Simulation summary

* Rh5Ga2As in Pbam: DFT-r2SCAN formation energy per atom -0.55 eV/atom
* orthorhombic titanium tantalum carbide (Ti2TaC3) in #62, (010)-oriented surface: DFT-r2SCAN WF 3.86 eV
* tetragonal calcium ruthenium boride (CaRuB) in #129: r2SCAN+rVV10 density 4.00 g/cm³, energy relative to competing phases 0 meV per atom, E_coh 5.39 eV/atom, density of states at the Fermi energy 0.55 per eV per atom
* Sb3Te in Cmcm, neutral Te vacancy: r2SCAN+rVV10 total magnetic moment change ΔM upon vacancy formation 0.00 μB
* Ni6SnTeSe in I4mm: r2SCAN+rVV10 density 8.81 g/cm³, energy relative to competing phases 16 meV per atom, E_coh 4.44 eV/atom, density of states at the Fermi energy 0.55 per eV per atom
* rhombohedral lutetium rhodium germanide (Lu2Rh3Ge) in #166, (11-23)-oriented surface: DFT-r2SCAN surface energy per unit area 1.72 J/m^2
* W5Ge3 in I4/mcm, (001) surface: DFT-r2SCAN WF 4.51 eV
* TiAl2 in P63/mmc: DFT-r2SCAN volume 15.8 Å^3/atom; vs lab value: TiAl2 (Cmmm): volume 16.09 Å³/atom (diffraction)
* pseudowollastonite-type SrGeO3 in #15: DFT-HSE06 calculated minimum direct band gap 5.29 eV; vs lab value: SrGeO3 (cubic perovskite, Pm-3m): smallest direct gap 3.5 eV
* tetragonal intermetallic TaPt12Ag3 in #123: DFT-r2SCAN formation energy per atom -0.22 eV/atom
* monoclinic lithium strontium iron nitride (LiSr2Fe2N3) in #15: DFT-r2SCAN density 4.56 g/cm³, energy relative to competing phases -63 meV per atom, E_coh 4.31 eV/atom
* rhombohedral intermetallic Li2Cu3Ga in #166, (10-11)-oriented surface: DFT-r2SCAN WF 3.31 eV
* monoclinic sodium aluminum telluride (NaAlTe3) in #14: r2SCAN+rVV10 rigidity modulus 7 GPa, Young's modulus (Y) 18 GPa
* La8Ir24Ga15Bi in Cmm2, (021) surface: DFT-r2SCAN surface energy per unit area 1.60 J/m^2
* orthorhombic vanadium oxide (VO) in #59: r2SCAN+U net spin moment 0.00 μ_B/atom
* Ca2Ni3O8 in C2/m, (110) surface, no spin: DFT-r2SCAN (remark: may be polar) surface energy per unit area 1.52 J/m^2